Computed values

Mg2Si2PSbAs2 in C2; r2SCAN; average volume per atom: 24.2 Å^3/atom
CsPbCl3 in I4/mcm, same cell size and shape as CsPbBr3; PBEsol+D3; calculated VBM–CBM gap: 2.32 eV
B3AlAsSb3 in P3m1; PET-OMAD-S (machine-learned potential); bulk modulus B_0: 86 GPa
BaSr3O4 in Pm-3m, (001) in-plane biaxial strain of -1%; SevenNet-0 (machine-learned potential); lowest ω_opt(Γ) (< 0 if imaginary): 75.31 cm⁻¹
MgCd2STe2 in P3m1; PBEsol+SOC; average volume per atom: 30.2 Å^3/atom
NaLiAg2Sr2S4 in Cm; LDA (remark: doubtful: it includes the strain energy of another functional's geometry); alloy formation enthalpy from the Cm parent compounds NaLi3Sr2S4 and NaAg3Sr2S4: -13.52 meV/atom
Sn2Si3Ge3 in Pm, ε = +2% along [001], all other strain components zero; PBEsol; lowest ω_opt(Γ) (< 0 if imaginary): 43.30 cm⁻¹
Ga5P2AsSb2 in I-4m2; PBEsol (remark: without LO-TO splitting); ω_max(Γ): 340 cm⁻¹
HfIrAu2 in P4/mmm; PBEsol; elastic stiffness coefficient c13: 183.1 GPa; elastic stiffness coefficient c33: 263.3 GPa; elastic stiffness coefficient c44: 83.88 GPa; intraband plasma frequency ω_p (isotropic average): 4.015 eV; unscreened plasma energy in the basal plane: 4.497 eV; c-axis Drude plasma frequency: 2.812 eV
α-GeTe in R3m, under uniaxial strain of +3% in the [11-20] direction; PBEsol; strain energy per atom: 5.540 meV/atom; uniaxial stress σ (positive in tension): 2.260 GPa
Ca2CdTeO6 in Fm-3m; PBEsol (remark: doubtful); hole effective mass (harmonic mean over directions): 1.214 m_e
Al5NP4 in R3m; PBEsol; lowest ω_opt(Γ) (< 0 if imaginary): 69.60 cm⁻¹
TaRuSb in F-43m; r²SCAN+rVV10; average volume per atom: 19.3 Å^3/atom
Ga6BAs7 in R3m, same cell size and shape as Al6BAs7; PBEsol; lowest ω_opt(Γ) (< 0 if imaginary): 35.88 cm⁻¹
CaAuAs in P-6m2, under uniaxial strain of +1.5% in the [1-100] direction; optB88-vdW; DOS within ~0.2 eV of E_F: 0.276 states/eV per atom; average band velocity magnitude at E_F: 3.981 10⁵ m/s; strain energy per atom: 1.123 meV/atom; uniaxial stress σ (positive in tension): 1.010 GPa
Zn4S2SeTe in P4mm; HSE06; DOS within ~0.2 eV of E_F: 0.088 states/eV per atom
NbWTiC3 in P3m1; PET-MAD-S 1.6 (machine-learned potential); bulk modulus B_0: 198 GPa
LuNbO4 in F-43m; HSE06; calculated minimum direct band gap: 6.100 eV; arithmetic mean of the Voigt and Reuss shear moduli: 11.26 GPa; Hill Young's modulus E_H: 32.12 GPa; elastic stiffness coefficient c11: 82.41 GPa; elastic stiffness coefficient c12: 67.08 GPa; elastic stiffness coefficient c44: 14.58 GPa
TiSnO4 in I-4m2, (001) in-plane biaxial strain of +1.5%; PBEsol; average volume per atom: 12.8 Å^3/atom
Cu2InAlS4 in I-42m, -4.5% uniaxial strain along [001], other dimensions held; PBEsol; lowest ω_opt(Γ) (< 0 if imaginary): 60.25 cm⁻¹
Pb2SnSe2Te in P-3m1, +1.5% biaxial strain in the (10-10) plane; rev-vdW-DF2 (remark: doubtful: the gap is so narrow that the bands may be crossed or inverted); calculated minimum direct band gap: 0.296 eV
FeMo5Ge2 in P-4m2; HSE06; DOS within ~0.4 eV of E_F: 0.432 states/eV per atom; spin polarization P close to the Fermi level: 4.18 %; max. atomic spin moment m_s: 3.158 μ_B; alloy formation enthalpy from the Pm-3n parent compounds Fe3Ge and Mo3Ge: 119.5 meV/atom
WTa2Pt in P4/mmm; PET-OMAD-S (machine-learned potential); arithmetic mean of the Voigt and Reuss shear moduli: 75.32 GPa; Hill Young's modulus E_H: 205.2 GPa; elastic stiffness coefficient c11: 351.5 GPa; elastic stiffness coefficient c12: 161.7 GPa; elastic stiffness coefficient c13: 225.9 GPa; elastic stiffness coefficient c33: 310.5 GPa
tetragonal Ru2Ge3, under an applied pressure of 6 GPa; r2SCAN; average volume per atom: 14.8 Å^3/atom; vs observed: Ru2Ge3 (P-4c2) at ambient pressure: volume = 14.76 Å³/atom (diffraction)
ScPdCu2Ni2 in Imm2; HSEsol; calculated VBM–CBM gap: 0.00 eV
CrCoPd2 in P4/mmm; r2SCAN; density ρ: 9.569 g cm⁻³; ⟨d_NN⟩: 2.671 Å
InGaAl3Sb5 in Imm2; TM (remark: doubtful: it includes the strain energy of another functional's geometry); ΔH_f: -0.04 eV atom⁻¹
rhombohedral Bi; LDA (remark: without LO-TO splitting); ω_max(Γ): 98 cm⁻¹; vs observed: highest zone-centre phonon = 90 cm⁻¹ (rhombohedral, single crystal, 300 K, Raman scattering)
hexagonal InFeO3; PBEsol+DMFT (remark: not the ground state); maximum PM-phase persistent d-shell moment: 4.680 μ_B; largest instantaneous d-shell moment m_inst: 4.709 μ_B
InAsS4 in I-4; r²SCAN+D4 (remark: without LO-TO splitting); ω_max(Γ): 412 cm⁻¹
In3GaSbAs3 in R3m; MACE-MPA-0 (machine-learned potential); lowest ω_opt(Γ) (< 0 if imaginary): 33.15 cm⁻¹
Sn2GeSi in C2, under uniaxial strain of +1.2% in the [100] direction; HSE06; calculated minimum direct band gap: 0.533 eV; strain energy per atom: 1.257 meV/atom; uniaxial stress σ (positive in tension): 1.209 GPa